Computed values

crystal, symmetry, case, functional, remark, result, observed
CaFeCoAs2, I-4m2, -, GGA-PBE, -, lattice constant a 3.885 Å; unit-cell parameter c 11.17 Å; ρ_calc 6.002 g/cc; average nearest-neighbor distance 2.481 Å, -
W2SeTe3, Pm, -, r2SCAN+D3(BJ), -, lattice constant a 6.189 Å; cell length b 3.437 Å; unit-cell parameter c 14.09 Å; ρ_calc 9.214 g/cc; average nearest-neighbor distance 2.677 Å; interaxial angle β in the conventional cell 93.75 °, -
ordered Hf0.5Zr0.5Se2, -, "two-dimensional crystal, +3% uniaxial strain along a shortest lattice vector", DFT-LDA, -, lattice constant a 3.806 Å; cell length b 6.344 Å; average nearest-neighbor distance 2.635 Å; vertical height h between the lowest and highest atoms 3.091 Å; shortest Se nearest-neighbour distance 2.625 Å; longest Se–X distance (X = first-shell neighbor) 2.667 Å, -
Ba2Hf2Se3Te3, P-6m2, at 1 GPa, GGA-PBE, -, lattice constant a 7.488 Å; unit-cell parameter c 6.465 Å; ρ_calc 6.619 g/cc; average nearest-neighbor distance 2.946 Å; shortest Hf nearest-neighbour distance 2.674 Å; longest Hf–X distance (X = first-shell neighbor) 3.371 Å, -
LiS2V, P-3m1, -, GGA-PBE, not the ground state, lattice constant a 3.486 Å; unit-cell parameter c 6.059 Å; ρ_calc 3.177 g/cc; average nearest-neighbor distance 2.484 Å, "a = 3.38, c = 6.138 Å (diffraction)"
ordered InGa0.5Al0.5O3, P-6m2, +1.6% uniaxial strain along [0001], GGA-PBEsol, -, lattice constant a 3.278 Å; unit-cell parameter c 12.18 Å; ρ_calc 6.190 g/cc; average nearest-neighbor distance 1.973 Å; shortest Ga nearest-neighbour distance 1.892 Å; longest Ga–X distance (X = first-shell neighbor) 1.998 Å, -
B4Fe7Ni, Amm2, at 5 GPa, GGA-PBE, -, lattice constant a 4.191 Å; cell length b 7.079 Å; unit-cell parameter c 7.117 Å; ρ_calc 7.752 g/cc; average nearest-neighbor distance 2.108 Å; shortest Fe nearest-neighbour distance 2.130 Å, -
Pt2Al9, P21/c, -, GGA-PBEsol, -, lattice constant a 6.383 Å; cell length b 6.363 Å; unit-cell parameter c 8.892 Å; ρ_calc 5.863 g/cc; average nearest-neighbor distance 2.553 Å; interaxial angle β in the conventional cell 96.85 °, -